DFT (PBEsol) predicts that B4N3As (P3m1) (+1.2% biaxial strain in the (0001) plane) has a V/N of 7.5 Å3/atom.

HSE06 hybrid DFT predicts that Zn4HgTe4S (I-4) has a computed E_gap of 1.89 eV.

r2SCAN+D3(BJ) predicts that 1T-SnSe2 (P-3m1) (+1.5% biaxial strain in the (0001) plane) has a V/N of 26.7 Å3/atom. Experimentally, unstrained SnSe2 (P-3m1) has a volume of 25.64 Å³/atom (diffraction).

WC predicts that MgCsP (P4/nmm) has a computed E_gap of 1.34 eV.

rev-vdW-DF2 gives Li4Rb2KCsTe4 (I4mm) a ΔE_f of -1.10 eV per atom.

HSE12 gives Sn2Si2CGe3 (Amm2) a bulk elastic modulus of 81 GPa.

DFT (PBEsol) predicts that Cd2SSe (P-4m2) (+1.5% biaxial strain in the (110) plane) has an E(ε) − E(0) of 1.610 meV atom⁻¹ and an average of the two in-plane principal stresses (tension taken as positive) of 0.652 GPa.

WC gives CsKS (P6_3/mmc) a V/N of 33.8 Å3/atom.